Calculated properties

C15 Al2Y, (001)-plane biaxial strain: -0.5%; PET-MAD-S 1.6 (machine-learned potential) (remark: without LO-TO splitting); highest-frequency Γ mode without LO–TO splitting 369 cm⁻¹
C, nanosheet, uniaxial strain of +2% in the sheet plane, transverse to the shortest primitive vector; CHGNet 0.3.0 (machine-learned potential) (remark: without LO-TO splitting); highest-frequency Γ mode without LO–TO splitting 1176 cm⁻¹
KLaSn2O6 (potassium lanthanum tin oxide) (space group I-42m, No. 121); PBEsol+D3; heat of formation -2.24 eV/atom
3C-CGe; r2SCAN; heat of formation 0.31 eV/atom
intermetallic MnCoNi2 (space group Pmmm, No. 47); PBEsol; first-shell Co bond distance (max.) 2.470 Å
CMoP (space group Pmm2, No. 25); PBEsol; density of states within about 0.2 eV of the Fermi energy 0.496 states/eV per atom
HfO4Si (space group F-43m, No. 216), (001)-plane biaxial strain: -1.6%; PBE (remark: without LO-TO splitting); highest-frequency Γ mode without LO–TO splitting 1067 cm⁻¹ [experimental value: unstrained HfO4Si (I41/amd): highest zone-centre phonon 1018 cm⁻¹ (Raman spectroscopy)]
pyrite CuS2, Pa-3 symmetry before optimization; PBE+D3(BJ); heat of formation -0.25 eV/atom
ordered In0.5Al0.5N (space group P3m1, No. 156); LDA; lowest zone-center optical phonon frequency (negative if imaginary) 146.5 cm⁻¹
Sn8C7Ge (space group P3m1); r2SCAN; density of states within about 0.4 eV of the Fermi energy 0.120 states/eV per atom
AlScO3 (aluminum scandium oxide) (space group P3m1, No. 156); PBEsol (remark: without LO-TO splitting); highest-frequency Γ mode without LO–TO splitting 790 cm⁻¹
intermetallic MnFePdNi (space group P4mm, No. 99); PBEsol; unit-cell edge length a 2.670 Å; c-axis lattice parameter 7.001 Å; density 9.179 g/cc; mean nearest-neighbor separation 2.522 Å
rock-salt InN; rev-vdW-DF2; volume 13.1 Å^3/atom [experimental value: InN (P63mc): volume 15.39 Å³/atom (diffraction)]
IrCo7 (space group P-6m2); PBE (remark: doubtful: it includes the strain energy of another functional's geometry); heat of formation 0.06 eV/atom
Ti2NbVO8 (space group C2/m), at 6 GPa; PBE; first-shell V bond distance (max.) 1.988 Å; change in cell volume -2.680 %
BLiS2 (space group P3m1, No. 156), -2% uniaxial strain parallel to [0001]; HSE06@PBE; calculated direct band gap 2.378 eV